Q: What does Boltzmann equation in PET-MAD, on a structure that the potential relaxed and DFT didn't give for CdGeAsP (I212121) (temperature: 300)?
A: The average phonon thermal conductivity at 300 K from Boltzmann transport with an ML potential is 8.58 W/m·K, the BTE-calculated κ_latt in the direction of easiest heat flow at 300 K (ML interatomic potential) is 8.92 W/m·K, the κ_L along the lowest-κ direction at 300 K (MLIP, BTE) is 8.33 W/m·K, the ratio of κ_L along the most conductive direction to that along the least conductive at 300 K (Boltzmann transport, ML interatomic potential) is 1.07, the Tr(κ_L)/3 of the isotope-pure crystal at 300 K from the phonon Boltzmann equation with an ML interatomic potential is 8.77 W/m·K and the mode-averaged relative phonon linewidth ⟨Γ/ω⟩ (MLFF + BTE, 300 K) is 1.10 %.

Q: What does Boltzmann equation in PET-OMat, on a structure that the potential relaxed and DFT didn't give for V2Si4O11 (P-1) (temperature: 300) (remark: without scattering by spins)?
A: The average phonon thermal conductivity at 300 K from Boltzmann transport with an ML potential is 1.86 W/m·K, the BTE-calculated κ_latt in the direction of easiest heat flow at 300 K (ML interatomic potential) is 2.25 W/m·K, the κ_L along the lowest-κ direction at 300 K (MLIP, BTE) is 1.47 W/m·K, the ratio of κ_L along the most conductive direction to that along the least conductive at 300 K (Boltzmann transport, ML interatomic potential) is 1.53, the Tr(κ_L)/3 of the isotope-pure crystal at 300 K from the phonon Boltzmann equation with an ML interatomic potential is 1.86 W/m·K and the lattice thermal conductivity along the a axis at 300 K from the Boltzmann transport equation with a machine learning interatomic potential is 2.23 W/m·K.

Q: What does Boltzmann equation in PET-MAD, on a structure that the potential relaxed and DFT didn't give for HgAl4As4S (R3m) (temperature: 300)?
A: The average phonon thermal conductivity at 300 K from Boltzmann transport with an ML potential is 9.08 W/m·K, the BTE-calculated κ_latt in the direction of easiest heat flow at 300 K (ML interatomic potential) is 12.57 W/m·K, the κ_L along the lowest-κ direction at 300 K (MLIP, BTE) is 2.12 W/m·K, the ratio of κ_L along the most conductive direction to that along the least conductive at 300 K (Boltzmann transport, ML interatomic potential) is 5.93, the Tr(κ_L)/3 of the isotope-pure crystal at 300 K from the phonon Boltzmann equation with an ML interatomic potential is 9.09 W/m·K and the mode-averaged relative phonon linewidth ⟨Γ/ω⟩ (MLFF + BTE, 300 K) is 1.40 %.

Task: estimate the Boltzmann equation in PET-MAD, on a structure that the potential relaxed and DFT didn't result for La2Sn2O7 (Fd-3m) (temperature: 300, grain: 20).
Answer: average phonon thermal conductivity at 300 K from Boltzmann transport with an ML potential 5.89 W/m·K, BTE-calculated κ_latt in the direction of easiest heat flow at 300 K (ML interatomic potential) 5.89 W/m·K, κ_L along the lowest-κ direction at 300 K (MLIP, BTE) 5.89 W/m·K, ratio of κ_L along the most conductive direction to that along the least conductive at 300 K (Boltzmann transport, ML interatomic potential) 1.00, Tr(κ_L)/3 of the isotope-pure crystal at 300 K from the phonon Boltzmann equation with an ML interatomic potential 5.91 W/m·K and mode-averaged relative phonon linewidth ⟨Γ/ω⟩ (MLFF + BTE, 300 K) 2.11 %

Q: What does Boltzmann equation in PET-MAD, on a structure that the potential relaxed and DFT didn't give for ZnF2 (Pbcn) (temperature: 300, grain: 20)?
A: The average phonon thermal conductivity at 300 K from Boltzmann transport with an ML potential is 5.12 W/m·K, the BTE-calculated κ_latt in the direction of easiest heat flow at 300 K (ML interatomic potential) is 5.68 W/m·K, the κ_L along the lowest-κ direction at 300 K (MLIP, BTE) is 4.71 W/m·K, the ratio of κ_L along the most conductive direction to that along the least conductive at 300 K (Boltzmann transport, ML interatomic potential) is 1.21, the Tr(κ_L)/3 of the isotope-pure crystal at 300 K from the phonon Boltzmann equation with an ML interatomic potential is 5.16 W/m·K and the mode-averaged relative phonon linewidth ⟨Γ/ω⟩ (MLFF + BTE, 300 K) is 3.32 %.

Task: estimate the Boltzmann equation in PET-MAD, on a structure that the potential relaxed and DFT didn't result for AgZnGaSe3 (Cm) (temperature: 300).
Answer: average phonon thermal conductivity at 300 K from Boltzmann transport with an ML potential 2.39 W/m·K, BTE-calculated κ_latt in the direction of easiest heat flow at 300 K (ML interatomic potential) 2.57 W/m·K, κ_L along the lowest-κ direction at 300 K (MLIP, BTE) 2.17 W/m·K, ratio of κ_L along the most conductive direction to that along the least conductive at 300 K (Boltzmann transport, ML interatomic potential) 1.18, Tr(κ_L)/3 of the isotope-pure crystal at 300 K from the phonon Boltzmann equation with an ML interatomic potential 2.41 W/m·K and mode-averaged relative phonon linewidth ⟨Γ/ω⟩ (MLFF + BTE, 300 K) 2.97 %

Task: estimate the Boltzmann equation in PET-MAD, on a structure that the potential relaxed and DFT didn't result for α-Zn3(PO4)2 (C2/c) (temperature: 300).
Answer: average phonon thermal conductivity at 300 K from Boltzmann transport with an ML potential 2.01 W/m·K, BTE-calculated κ_latt in the direction of easiest heat flow at 300 K (ML interatomic potential) 2.28 W/m·K, κ_L along the lowest-κ direction at 300 K (MLIP, BTE) 1.56 W/m·K, ratio of κ_L along the most conductive direction to that along the least conductive at 300 K (Boltzmann transport, ML interatomic potential) 1.46, Tr(κ_L)/3 of the isotope-pure crystal at 300 K from the phonon Boltzmann equation with an ML interatomic potential 2.02 W/m·K and mode-averaged relative phonon linewidth ⟨Γ/ω⟩ (MLFF + BTE, 300 K) 3.41 %

Q: What does Boltzmann equation in PET-MAD, on a structure that the potential relaxed and DFT didn't give for Hf2(CN2)N2 (P-3m1) (temperature: 300)?
A: The average phonon thermal conductivity at 300 K from Boltzmann transport with an ML potential is 4.51 W/m·K, the BTE-calculated κ_latt in the direction of easiest heat flow at 300 K (ML interatomic potential) is 4.62 W/m·K, the κ_L along the lowest-κ direction at 300 K (MLIP, BTE) is 4.28 W/m·K, the ratio of κ_L along the most conductive direction to that along the least conductive at 300 K (Boltzmann transport, ML interatomic potential) is 1.08, the Tr(κ_L)/3 of the isotope-pure crystal at 300 K from the phonon Boltzmann equation with an ML interatomic potential is 4.54 W/m·K and the mode-averaged relative phonon linewidth ⟨Γ/ω⟩ (MLFF + BTE, 300 K) is 3.29 %.

Task: estimate the Boltzmann equation in PET-MAD, on a structure that the potential relaxed and DFT didn't result for Sr2ZnAsN (P2_1/m) (temperature: 300).
Answer: average phonon thermal conductivity at 300 K from Boltzmann transport with an ML potential 3.52 W/m·K, BTE-calculated κ_latt in the direction of easiest heat flow at 300 K (ML interatomic potential) 4.91 W/m·K, κ_L along the lowest-κ direction at 300 K (MLIP, BTE) 2.46 W/m·K, ratio of κ_L along the most conductive direction to that along the least conductive at 300 K (Boltzmann transport, ML interatomic potential) 2.00, Tr(κ_L)/3 of the isotope-pure crystal at 300 K from the phonon Boltzmann equation with an ML interatomic potential 3.55 W/m·K and mode-averaged relative phonon linewidth ⟨Γ/ω⟩ (MLFF + BTE, 300 K) 1.71 %

Measurements on Cu2ZnSnS4 (I-4) find a thermal conductivity of 4.72 W/(m K) (300 K).
Task: estimate the Boltzmann equation in PET-MAD, on a structure that the potential relaxed and DFT didn't result for wurtzstannite copper zinc tin sulfide (temperature: 300).
Answer: average phonon thermal conductivity at 300 K from Boltzmann transport with an ML potential 7.34 W/m·K, BTE-calculated κ_latt in the direction of easiest heat flow at 300 K (ML interatomic potential) 7.38 W/m·K, κ_L along the lowest-κ direction at 300 K (MLIP, BTE) 7.31 W/m·K, ratio of κ_L along the most conductive direction to that along the least conductive at 300 K (Boltzmann transport, ML interatomic potential) 1.01, Tr(κ_L)/3 of the isotope-pure crystal at 300 K from the phonon Boltzmann equation with an ML interatomic potential 7.43 W/m·K and mode-averaged relative phonon linewidth ⟨Γ/ω⟩ (MLFF + BTE, 300 K) 2.40 %

Task: estimate the Boltzmann equation in PET-MAD, on a structure that the potential relaxed and DFT didn't result for Sr7Pb3N2 (Cmmm) (temperature: 300) (remark: without scattering by electrons; metallic, and in good metals electrons carry most of the heat; the lattice part leaves out scattering by electrons, so may be too high).
Answer: average phonon thermal conductivity at 300 K from Boltzmann transport with an ML potential 1.47 W/m·K, BTE-calculated κ_latt in the direction of easiest heat flow at 300 K (ML interatomic potential) 1.85 W/m·K, κ_L along the lowest-κ direction at 300 K (MLIP, BTE) 0.84 W/m·K, ratio of κ_L along the most conductive direction to that along the least conductive at 300 K (Boltzmann transport, ML interatomic potential) 2.20, Tr(κ_L)/3 of the isotope-pure crystal at 300 K from the phonon Boltzmann equation with an ML interatomic potential 1.48 W/m·K and lattice thermal conductivity along the a axis at 300 K from the Boltzmann transport equation with a machine learning interatomic potential 1.85 W/m·K

Task: estimate the Boltzmann equation in PET-MAD, on a structure that the potential relaxed and DFT didn't result for Ca2AsI (R-3m) (temperature: 300).
Answer: average phonon thermal conductivity at 300 K from Boltzmann transport with an ML potential 1.98 W/m·K, BTE-calculated κ_latt in the direction of easiest heat flow at 300 K (ML interatomic potential) 2.31 W/m·K, κ_L along the lowest-κ direction at 300 K (MLIP, BTE) 1.34 W/m·K, ratio of κ_L along the most conductive direction to that along the least conductive at 300 K (Boltzmann transport, ML interatomic potential) 1.72, Tr(κ_L)/3 of the isotope-pure crystal at 300 K from the phonon Boltzmann equation with an ML interatomic potential 1.99 W/m·K and mode-averaged relative phonon linewidth ⟨Γ/ω⟩ (MLFF + BTE, 300 K) 2.17 %

Q: What does Boltzmann equation in PET-MAD, on a structure that the potential relaxed and DFT didn't give for SiPN3 (P2_1) (temperature: 300)?
A: The average phonon thermal conductivity at 300 K from Boltzmann transport with an ML potential is 94.31 W/m·K, the BTE-calculated κ_latt in the direction of easiest heat flow at 300 K (ML interatomic potential) is 103.99 W/m·K, the κ_L along the lowest-κ direction at 300 K (MLIP, BTE) is 83.66 W/m·K, the ratio of κ_L along the most conductive direction to that along the least conductive at 300 K (Boltzmann transport, ML interatomic potential) is 1.24, the Tr(κ_L)/3 of the isotope-pure crystal at 300 K from the phonon Boltzmann equation with an ML interatomic potential is 95.01 W/m·K and the mode-averaged relative phonon linewidth ⟨Γ/ω⟩ (MLFF + BTE, 300 K) is 0.37 %.

Experiment gives ZnS (F-43m) a thermal conductivity of 27 W/(m K) (300 K).
Task: estimate the Boltzmann equation in PET-MAD, on a structure that the potential relaxed and DFT didn't result for ZnS (zinc sulphide) (F-43m) (temperature: 300).
Answer: average phonon thermal conductivity at 300 K from Boltzmann transport with an ML potential 44.97 W/m·K, BTE-calculated κ_latt in the direction of easiest heat flow at 300 K (ML interatomic potential) 44.97 W/m·K, κ_L along the lowest-κ direction at 300 K (MLIP, BTE) 44.97 W/m·K, ratio of κ_L along the most conductive direction to that along the least conductive at 300 K (Boltzmann transport, ML interatomic potential) 1.00, Tr(κ_L)/3 of the isotope-pure crystal at 300 K from the phonon Boltzmann equation with an ML interatomic potential 51.68 W/m·K and mode-averaged relative phonon linewidth ⟨Γ/ω⟩ (MLFF + BTE, 300 K) 1.83 %

Task: estimate the Boltzmann equation in PET-OMat, on a structure that the potential relaxed and DFT didn't result for ZnNiMnO4 (P4_322) (temperature: 300, grain: 20).
Answer: average phonon thermal conductivity at 300 K from Boltzmann transport with an ML potential 21.23 W/m·K, BTE-calculated κ_latt in the direction of easiest heat flow at 300 K (ML interatomic potential) 22.70 W/m·K, κ_L along the lowest-κ direction at 300 K (MLIP, BTE) 20.50 W/m·K, ratio of κ_L along the most conductive direction to that along the least conductive at 300 K (Boltzmann transport, ML interatomic potential) 1.11, Tr(κ_L)/3 of the isotope-pure crystal at 300 K from the phonon Boltzmann equation with an ML interatomic potential 21.66 W/m·K and mode-averaged relative phonon linewidth ⟨Γ/ω⟩ (MLFF + BTE, 300 K) 0.98 %

Task: estimate the Boltzmann equation in PET-MAD, on a structure that the potential relaxed and DFT didn't result for orthorhombic Y2TiO5 (Pnma) (temperature: 300).
Answer: average phonon thermal conductivity at 300 K from Boltzmann transport with an ML potential 6.73 W/m·K, BTE-calculated κ_latt in the direction of easiest heat flow at 300 K (ML interatomic potential) 9.87 W/m·K, κ_L along the lowest-κ direction at 300 K (MLIP, BTE) 4.18 W/m·K, ratio of κ_L along the most conductive direction to that along the least conductive at 300 K (Boltzmann transport, ML interatomic potential) 2.36, Tr(κ_L)/3 of the isotope-pure crystal at 300 K from the phonon Boltzmann equation with an ML interatomic potential 6.74 W/m·K and mode-averaged relative phonon linewidth ⟨Γ/ω⟩ (MLFF + BTE, 300 K) 2.03 %

Task: estimate the Boltzmann equation in PET-MAD, on a structure that the potential relaxed and DFT didn't result for orthorhombic zinc silicon nitride (temperature: 300).
Answer: average phonon thermal conductivity at 300 K from Boltzmann transport with an ML potential 50.38 W/m·K, BTE-calculated κ_latt in the direction of easiest heat flow at 300 K (ML interatomic potential) 53.69 W/m·K, κ_L along the lowest-κ direction at 300 K (MLIP, BTE) 47.75 W/m·K, ratio of κ_L along the most conductive direction to that along the least conductive at 300 K (Boltzmann transport, ML interatomic potential) 1.12, Tr(κ_L)/3 of the isotope-pure crystal at 300 K from the phonon Boltzmann equation with an ML interatomic potential 52.29 W/m·K and mode-averaged relative phonon linewidth ⟨Γ/ω⟩ (MLFF + BTE, 300 K) 0.75 %

Q: What does Boltzmann equation in PET-MAD, on a structure that the potential relaxed and DFT didn't give for Hg3BeTe4 (I-42m) (temperature: 300)?
A: The average phonon thermal conductivity at 300 K from Boltzmann transport with an ML potential is 1.15 W/m·K, the Tr(κ_L)/3 of the isotope-pure crystal at 300 K from the phonon Boltzmann equation with an ML interatomic potential is 1.15 W/m·K, the mode-averaged relative phonon linewidth ⟨Γ/ω⟩ (MLFF + BTE, 300 K) is 4.46 %, the relative coherence contribution to the lattice thermal conductivity at 300 K (BTE, machine-learned potential) is 7.00 %, the 4ph share of the total scattering rate of heat-carrying phonons at 300 K (phonon BTE with an ML potential) is 27.2 % and the thermal-conductivity-weighted median phonon mean free path at 300 K from the BTE with a machine-learning interatomic potential is 116.5 nm.

Task: estimate the Boltzmann equation in PET-MAD, on a structure that the potential relaxed and DFT didn't result for ZnBeO2 (Pna2_1) (temperature: 300).
Answer: average phonon thermal conductivity at 300 K from Boltzmann transport with an ML potential 20.93 W/m·K, BTE-calculated κ_latt in the direction of easiest heat flow at 300 K (ML interatomic potential) 22.83 W/m·K, κ_L along the lowest-κ direction at 300 K (MLIP, BTE) 18.36 W/m·K, ratio of κ_L along the most conductive direction to that along the least conductive at 300 K (Boltzmann transport, ML interatomic potential) 1.24, Tr(κ_L)/3 of the isotope-pure crystal at 300 K from the phonon Boltzmann equation with an ML interatomic potential 22.20 W/m·K and mode-averaged relative phonon linewidth ⟨Γ/ω⟩ (MLFF + BTE, 300 K) 0.96 %

Q: What does Boltzmann equation in PET-OMat, on a structure that the potential relaxed and DFT didn't give for Ni2Mn3O8 (C2/m) (temperature: 300) (remark: without scattering by spins)?
A: The average phonon thermal conductivity at 300 K from Boltzmann transport with an ML potential is 21.47 W/m·K, the BTE-calculated κ_latt in the direction of easiest heat flow at 300 K (ML interatomic potential) is 25.99 W/m·K, the κ_L along the lowest-κ direction at 300 K (MLIP, BTE) is 13.44 W/m·K, the ratio of κ_L along the most conductive direction to that along the least conductive at 300 K (Boltzmann transport, ML interatomic potential) is 1.93, the Tr(κ_L)/3 of the isotope-pure crystal at 300 K from the phonon Boltzmann equation with an ML interatomic potential is 21.74 W/m·K and the lattice thermal conductivity along the a axis at 300 K from the Boltzmann transport equation with a machine learning interatomic potential is 13.50 W/m·K.

Q: What does Boltzmann equation in PET-OMAD, on a structure that the potential relaxed and DFT didn't give for TaON (P21/c) (temperature: 300)?
A: The average phonon thermal conductivity at 300 K from Boltzmann transport with an ML potential is 23.44 W/m·K, the BTE-calculated κ_latt in the direction of easiest heat flow at 300 K (ML interatomic potential) is 25.29 W/m·K, the κ_L along the lowest-κ direction at 300 K (MLIP, BTE) is 21.12 W/m·K, the ratio of κ_L along the most conductive direction to that along the least conductive at 300 K (Boltzmann transport, ML interatomic potential) is 1.20, the Tr(κ_L)/3 of the isotope-pure crystal at 300 K from the phonon Boltzmann equation with an ML interatomic potential is 23.45 W/m·K and the mode-averaged relative phonon linewidth ⟨Γ/ω⟩ (MLFF + BTE, 300 K) is 0.95 %.

Q: What does Boltzmann equation in PET-MAD, on a structure that the potential relaxed and DFT didn't give for LuYO2S (P3m1) (temperature: 300)?
A: The average phonon thermal conductivity at 300 K from Boltzmann transport with an ML potential is 12.29 W/m·K, the BTE-calculated κ_latt in the direction of easiest heat flow at 300 K (ML interatomic potential) is 13.81 W/m·K, the κ_L along the lowest-κ direction at 300 K (MLIP, BTE) is 9.23 W/m·K, the ratio of κ_L along the most conductive direction to that along the least conductive at 300 K (Boltzmann transport, ML interatomic potential) is 1.50, the Tr(κ_L)/3 of the isotope-pure crystal at 300 K from the phonon Boltzmann equation with an ML interatomic potential is 12.32 W/m·K and the mode-averaged relative phonon linewidth ⟨Γ/ω⟩ (MLFF + BTE, 300 K) is 1.16 %.

Q: What does Boltzmann equation in PET-MAD, on a structure that the potential relaxed and DFT didn't give for BaSi4O9 (P-6c2) (temperature: 300)?
A: The average phonon thermal conductivity at 300 K from Boltzmann transport with an ML potential is 5.29 W/m·K, the BTE-calculated κ_latt in the direction of easiest heat flow at 300 K (ML interatomic potential) is 8.70 W/m·K, the κ_L along the lowest-κ direction at 300 K (MLIP, BTE) is 3.58 W/m·K, the ratio of κ_L along the most conductive direction to that along the least conductive at 300 K (Boltzmann transport, ML interatomic potential) is 2.43, the Tr(κ_L)/3 of the isotope-pure crystal at 300 K from the phonon Boltzmann equation with an ML interatomic potential is 5.35 W/m·K and the mode-averaged relative phonon linewidth ⟨Γ/ω⟩ (MLFF + BTE, 300 K) is 1.34 %.

Measurements on CdF2 (Fm-3m) find a thermal conductivity of 4.3 W/(m K) (300 K).
Task: estimate the Boltzmann equation in PET-MAD, on a structure that the potential relaxed and DFT didn't result for CdF2 (Fm-3m) (temperature: 300).
Answer: average phonon thermal conductivity at 300 K from Boltzmann transport with an ML potential 4.68 W/m·K, BTE-calculated κ_latt in the direction of easiest heat flow at 300 K (ML interatomic potential) 4.68 W/m·K, κ_L along the lowest-κ direction at 300 K (MLIP, BTE) 4.68 W/m·K, ratio of κ_L along the most conductive direction to that along the least conductive at 300 K (Boltzmann transport, ML interatomic potential) 1.00, Tr(κ_L)/3 of the isotope-pure crystal at 300 K from the phonon Boltzmann equation with an ML interatomic potential 4.69 W/m·K and mode-averaged relative phonon linewidth ⟨Γ/ω⟩ (MLFF + BTE, 300 K) 6.92 %